Simulation summary

Q: What does GW (G0W0@PBE) give for cubic ZrO₂?
A: The theoretical smallest direct gap is 5.241 eV.
In experiments on ZrO2 (monoclinic, P21/c), the smallest direct gap is 5.3 eV (electron energy loss spectroscopy).

Q: What does r²SCAN give for Al₅InP₃Sb₃ in #156 (+0.8% isotropic strain within the (0001) plane) (remark: doubtful: the gap is so narrow that the bands may be crossed or inverted)?
A: The theoretical smallest direct gap is 0.075 eV.

Task: estimate the GGA-PBEsol result for MgSe2 in R-3m.
Answer: volume 24.5 Å³/atom

Q: What does r²SCAN+D3(BJ) give for C3H5AuClN in P21/m (at 0.5 GPa) (remark: without LO-TO splitting)?
A: The highest zone-center phonon frequency is 3147 cm-1.